## chalcopyrite CuGaSe2 in I-42d, no. 122
PBE+U results
volume: 23 Å³/atom
measured: volume 21.76 Å³/atom (293 K, diffraction)

## In3AlP4 in Pmm2, no. 25, neutral vacant Al site, 32-atom host supercell
DFT-PBE results
mean outward shift of the defect site's first shell of neighbours: -0.036 Å
largest shift of a host atom: 0.138 Å

## lautite (CuAsS), (001)-oriented surface, 8.2 Å thick
DFT-PBEsol results
work function: 4.9 eV

## HfSn2SiO8 in P-1, no. 2
DFT-PBEsol results
electron effective mass: 0.29 m_e

## HfZrN2 in P4/mmm, no. 123, F dopant on a N site (next to 2 Hf and 4 Zr), doped at 1 in 16, biaxially strained by +1% in the (001) plane
DFT-PBEsol results
density of states within about 0.4 eV of the Fermi level: 0.321 states/eV per atom

## ZnO in F-43m, (110) surface, 4.9 Å film
PBE+D3(BJ)+U results
electron affinity: 4.3 eV
measured: ZnO (wurtzite, P63mc): electron affinity 4.35 eV

## Nb5Te4 in I4/m, no. 87, (001)-oriented surface, 7.3 Å thick
DFT-PBEsol results
density of states within about 0.2 eV of the Fermi level: 0.619 states/eV per atom

## orthorhombic MgSiN2, (100)-oriented surface, 13.3 Å thick
HSE06@PBE results
calculated band gap: 3.5 eV
measured: bulk MgSiN2 (Pna21): band gap 5.6 eV (X-ray emission and absorption)